AlO₃Y (space group No. 62) by GGA-PBEsol -> calculated least direct gap 5.69 eV
SSe₂Sr (space group No. 113) by HSE06 -> calculated least direct gap 2.10 eV, calculated band gap with spin-orbit coupling 1.96 eV
CdO₄Zn₃ (space group No. 156) by HSE06 -> calculated least direct gap 1.71 eV; vs lab value: CdO4Zn3 (alloy, P63mc): band gap = 2.46 eV (film, near-band-edge luminescence)
BaCl₆Sn₂ (space group No. 14) by HSE06+D3 -> calculated least direct gap 4.44 eV, calculated band gap with spin-orbit coupling 4.31 eV, density 3.98 g/cm³, energy above competing phases -5 meV/atom
GeO₆Se₂ (space group No. 14) by HSE06 -> calculated least direct gap 5.79 eV, calculated band gap with spin-orbit coupling 5.76 eV, density 4.20 g/cm³, energy above competing phases -66 meV/atom; vs lab value: band gap = 5.27 eV (powder, optical diffuse reflectance), density = 4.336 g/cm³ (α, monoclinic, single crystal, X-ray density from lattice parameters)
Bi₂BrO₄Pr (space group No. 123) by HSE06 (remark: 4f levels left out) -> calculated least direct gap 2.80 eV, calculated band gap with spin-orbit coupling 1.94 eV
Bi₂CaO₆ (space group No. 162) by HSE06 -> calculated least direct gap 2.83 eV, calculated band gap with spin-orbit coupling 2.67 eV
Cu2HgIn2S5 (space group C2221) by HSE06+D3 -> calculated least direct gap 1.13 eV, calculated band gap with spin-orbit coupling 1.12 eV, density 5.56 g/cm³, energy above competing phases 5 meV/atom
Cr₂O₈Ti (space group No. 12) by HSE06 -> calculated least direct gap 2.76 eV
Na2GaBO4 (space group I-4), no spin by r²SCAN -> calculated least direct gap 4.80 eV
gamma-GaSe (space group No. 160) by HSE06 -> calculated least direct gap 1.60 eV; vs lab value: band gap = 2.0 eV
ZnGeTeO6 (space group P42nm) by HSE06 -> calculated least direct gap 2.65 eV, calculated band gap with spin-orbit coupling 2.65 eV
Cu₃Se₂TaTe₂ (space group No. 35) by HSE06+D3 -> calculated least direct gap 2.32 eV, calculated band gap with spin-orbit coupling 1.69 eV, density 7.06 g/cm³, energy above competing phases 36 meV/atom
HgMoO₄ (space group No. 15) by HSE06 -> calculated least direct gap 3.84 eV
O₃SnTi (space group No. 148) by HSE06 -> calculated least direct gap 3.06 eV, calculated band gap with spin-orbit coupling 2.58 eV, density 4.11 g/cm³, energy above competing phases 7 meV/atom; vs lab value: band gap = 1.82 eV (powder, diffuse reflectance)
CuFeSe₂ (space group No. 111) by r²SCAN -> calculated least direct gap 0.69 eV
MgSc₂Te₄ (space group No. 12) by HSE06 -> calculated least direct gap 1.53 eV, calculated band gap with spin-orbit coupling 0.80 eV, density 5.02 g/cm³, energy above competing phases 27 meV/atom
raspite (O₄PbW) (space group No. 14) by HSE06 -> calculated least direct gap 4.02 eV, density 8.16 g/cm³, energy above competing phases -58 meV/atom; vs lab value: optical gap = 3.75 eV (6 K, exciton band from reflectance with Kramers-Kronig analysis), density = 8.46 g/cm³ (raspite, natural mineral, specific gravity)
BeCd₃Te₄ (space group No. 121) by HSE06 -> calculated least direct gap 2.07 eV, calculated band gap with spin-orbit coupling 1.77 eV
Mg4CdTe5 (space group P3m1) by HSE06 -> calculated least direct gap 2.49 eV
stannite Cu₂SiTe₄Zn by HSE06 -> calculated least direct gap 1.17 eV, calculated band gap with spin-orbit coupling 0.89 eV, density 5.64 g/cm³, energy above competing phases -7 meV/atom; vs lab value: band gap = 1.47 eV (tetragonal), band gap = 1.47 eV (stannite, 300 K, direct), density = 5.77 g/cm³ (stannite, 300 K, X-ray)
Ag₂MgSnTe₄ (space group No. 82) by HSE06 -> calculated least direct gap 1.09 eV, calculated band gap with spin-orbit coupling 0.86 eV
alpha-NaFeO2-type SrHfN2 (space group R-3m) by r2SCANh -> calculated least direct gap 1.83 eV, calculated band gap with spin-orbit coupling 1.15 eV, density 8.59 g/cm³, energy above competing phases 14 meV/atom
CrSiTe₃ (space group No. 148) by r²SCAN -> calculated least direct gap 0.99 eV; vs lab value: smallest direct gap = 1.2 eV
Ba3ZnNb2O9 (space group P-3m1) by PBE0 -> calculated least direct gap 5.41 eV, density 6.54 g/cm³, energy above competing phases -18 meV/atom; vs lab value: density = 6.511 g/cm³ (1:2 ordered hexagonal perovskite, theoretical density from lattice parameters)
BiInO₃ (space group No. 33) by HSE06 -> calculated least direct gap 4.26 eV
Al₂O₄Sn (space group No. 40) by HSEsol -> calculated least direct gap 4.60 eV, density 4.09 g/cm³, energy above competing phases 120 meV/atom
Mg₃Se₄Zn (space group No. 215) by HSE06 -> calculated least direct gap 3.26 eV, calculated band gap with spin-orbit coupling 3.12 eV
Bi4GeTe6S (space group P-3m1) by HSE06 -> calculated least direct gap 0.76 eV
K₂SnTe₃ (space group No. 2) by HSE06 -> calculated least direct gap 1.12 eV, calculated band gap with spin-orbit coupling 1.03 eV
Ba₄O₉Ta₂ (space group No. 150) by HSE06 -> calculated least direct gap 5.72 eV, calculated band gap with spin-orbit coupling 5.64 eV, density 6.75 g/cm³, energy above competing phases -50 meV/atom
cubic perovskite BaO₃Ti by HSE06 -> calculated least direct gap 3.32 eV, calculated band gap with spin-orbit coupling 3.23 eV; vs lab value: band gap = 3.41 eV (thermal gap from high-temperature equilibrium conductivity (above 600 C), conductivity minimum vs PO2)